{"formula": "V3Pd2", "sg": "No. 139", "xc": "DFT (PBEsol)", "calculated energy band gap [eV]": 0.00}
{"formula": "IrGe", "sg": "No. 62", "xc": "DFT (PBEsol)", "volume [Å3/atom]": 15.5, "measured": "volume = 15.37 Å³/atom (diffraction)"}